DFT results

When CsSn2Cl5 (I4/mcm) is calculated with hybrid DFT (HSE06), the theoretical smallest valence-to-conduction band separation at the same k-point is 3.93 eV.

We ran hybrid DFT (HSE06) on LiCu2SbS4 (I-4) and found that its theoretical smallest valence-to-conduction band separation at the same k-point is 1.46 eV, its mass per unit volume is 3.94 g/cc and its E_hull (compound itself excluded from the hull) is 8 meV per atom.

When LiTaWO6 (C2/m) is calculated with DFT (r2SCAN), the theoretical smallest valence-to-conduction band separation at the same k-point is 2.50 eV.

When kesterite Cu2ZnSnSe4 is calculated with hybrid DFT (HSE06), the theoretical smallest valence-to-conduction band separation at the same k-point is 0.88 eV, the mass per unit volume is 5.54 g/cc and the E_hull (compound itself excluded from the hull) is -15 meV per atom. Experimentally, it has a band gap of 1.0 eV (tetragonal) and a density of 5.67 g/cm³.

We ran hybrid DFT (HSE06) on Cs2CdO2 (Pbcn) and found that its theoretical smallest valence-to-conduction band separation at the same k-point is 3.09 eV.

We ran hybrid DFT (HSE06) on MgZnO2 (I-42d) and found that its theoretical smallest valence-to-conduction band separation at the same k-point is 3.73 eV, its mass per unit volume is 4.25 g/cc and its E_hull (compound itself excluded from the hull) is 60 meV per atom. In the lab, MgZnO2 (alloy, P63mc) shows a band gap of 4.5 eV (film).

When Bi2O2Se (C2/m) is calculated with HSE06+D3, the theoretical smallest valence-to-conduction band separation at the same k-point is 1.59 eV and the mass per unit volume is 8.91 g/cc.

When Cl2O4 (P2_1/m) is calculated with r²SCAN+D4, the theoretical smallest valence-to-conduction band separation at the same k-point is 3.15 eV.